Simulation summary

Zr3N4 in Fd-3m
functional: revPBE
cell volume per atom: 14 Å3/atom
experiment: Zr3N4 (I-43d): volume 10.94 Å³/atom (diffraction)